Simulation summary

Ta3B2, (101) film, thickness ≈ 9 Å, Nb substituted for the outermost Ta by HSE06 hybrid DFT => near-Fermi-level density of states (DOS, window half-width ≈ 0.2 eV) 0.321 states/eV per atom
V11Cr (Cmmm), (010) surface, 12.5 Å film by HSE06 hybrid DFT => vacuum work function 4.99 eV
Ga9In13Al2Se24 (P31m, No. 157), close dopant pair by SG4 => calculated largest Eg near the Fermi energy 0.484 eV, calculated HOMO-LUMO gap 0.484 eV
AlPSe3 (R3) by r2SCAN+D3(BJ) => electron band mass 0.32 m_e
Sn4GeSi9 (Cm, No. 8) by HSEsol => near-Fermi-level density of states (DOS, window half-width ≈ 0.4 eV) 0.137 states/eV per atom
TaRh3 (R-3m), (0001) surface, 4.4 Å film by r2SCAN meta-GGA => E_surf 2.43 J/m²
ZrTe2 (P63mc, No. 186) by rSCAN => near-Fermi-level density of states (DOS, window half-width ≈ 0.4 eV) 0.279 states/eV per atom
Ga2In2PSb3 (P3m1, No. 156), neutral P_i defect, supercell of 32 atoms by MS0 => calculated HOMO-LUMO gap 0.000 eV
Cu2Sr3Ba(110) slab (C2/m, No. 12), 12.5 Å thick by r2SCAN meta-GGA => near-Fermi-level density of states (DOS, window half-width ≈ 0.2 eV) 0.846 states/eV per atom
HfPb2Ba4O8 (I4/mmm, No. 139) by SevenNet-0 (machine-learned potential) => compression modulus 74 GPa
Be2MgTe3(010) slab (Cc, No. 9), 18.9 Å thick by r2SCAN+D3(BJ) => calculated smallest valence-to-conduction band gap at the same k-point 2.559 eV
LaAg8Te6 (R-3), In substituting for Ag (7-fold site), 1 in 16 by GGA-PBEsol => substitution energy E_sub -0.36 eV
HfPd2Cu (Pmmn), Ti substituting for Hf, 1 in 8 by r2SCAN meta-GGA => near-Fermi-level density of states (DOS, window half-width ≈ 0.4 eV) 0.409 states/eV per atom
CsHBr2 (I4/mcm, No. 140) by r2SCAN meta-GGA => electron band mass 0.38 m_e
Cu3SmBa2O6 (P4/mmm, No. 123) by MS-B86bl => near-Fermi-level density of states (DOS, window half-width ≈ 0.4 eV) 0.576 states/eV per atom, DOS spin polarization near EF 44.83 %, maximum site-projected spin moment 4.980 μB
Ga2CaAs2 (P63/mmc, No. 194), Hg_Ga defect, 1 in every 28 substituted by r2SCAN meta-GGA (remark: doubtful) => substitution energy E_sub 0.74 eV
Ga2O3 (Pbcn), (100) surface, 14.7 Å film by r2SCAN meta-GGA => conduction band minimum below the vacuum level 3.85 eV [lab value: Ga2O3 (C2/m): electron affinity = 4 eV (single crystal, (100) face, photoemission spectroscopy)]
FeCuSb (R3m, No. 160) by r2SCAN meta-GGA => near-Fermi-level density of states (DOS, window half-width ≈ 0.4 eV) 0.445 states/eV per atom, DOS spin polarization near EF -16.98 %, maximum site-projected spin moment 3.063 μB [lab value: FeCuSb (P4/nmm): ordered moment = 1.5 μB (for Fe, neutron powder diffraction)]
MoW2TaSe8 (P-6m2, No. 187), neutral Li_i defect, relative to the pure elements, supercell of 36 atoms by r2SCAN+rVV10 => ΔEf -0.58 eV
GaRhFeRu (F-43m, No. 216) by r2SCAN meta-GGA => minimum optical phonon frequency ω_min at the Γ point (imaginary modes negative) 209.9 cm⁻¹
TlAgI2(100) slab (I4/mcm, No. 140), 12.3 Å thick by DFT-LDA => conduction band minimum below the vacuum level 4.80 eV
CrWNbN3 (Cm, No. 8), neutral Cr_Nb defect, supercell of 24 atoms by GGA-PBEsol => near-Fermi-level density of states (DOS, window half-width ≈ 0.4 eV) 0.368 states/eV per atom, DOS spin polarization near EF 12.32 %, net spin magnetic moment per cell 1.01 μB, maximum site-projected spin moment 2.308 μB
ZnAu4Sr2Ge3 (P-4m2, No. 115), neutral v_Au defect (site 3 of 3), relative to the pure elements, supercell of 30 atoms by DFT-LDA (remark: doubtful: it includes the strain energy of another functional's geometry) => ΔEf 1.61 eV
AgAuLaGe2(100) slab (I-4m2, No. 119), 6.5 Å thick by r2SCAN+SOC (remark: doubtful: it includes the strain energy of another functional's geometry) => E_surf 1.20 J/m²
Bi2HgSn2(001) slab (P-1, No. 2), 5.7 Å thick by HSE12 (remark: doubtful: it includes the strain energy of another functional's geometry) => E_surf 0.55 J/m²
CoAuK2O4(010) slab (Amm2, No. 38), 8.8 Å thick by GGA-PBEsol => net magnetization 0.25 μB per atom
V2WSi2 (P4/mbm) by PET-OMAD-S (machine-learned potential) => volume 13.2 Å3/atom
Cs2TeCl4Br2 (I4/mmm), neutral Br vacancy, 36-atom cell by r2SCAN meta-GGA => net spin magnetic moment per cell 1 μB, maximum site-projected spin moment 0.336 μB
RbClF(001) slab (I4/mmm, No. 139), 9.2 Å thick by GGA-PBEsol => conduction band minimum below the vacuum level 2.86 eV
MnInF3(100) slab (Ama2, No. 40), 8.1 Å thick by HSE06 hybrid DFT (remark: not the ground state; doubtful: the result may have an error that comes from the set-up or the analysis) => maximum site-projected spin moment 4.317 μB
Bi2MgTe4 (R-3m, No. 166) by PET-OMat-S+D3(BJ) (machine-learned potential) => c44 30.86 GPa, VRH Poisson's ratio 0.278
HfTaN (P4/nmm) by optB88-vdW => near-Fermi-level density of states (DOS, window half-width ≈ 0.4 eV) 0.463 states/eV per atom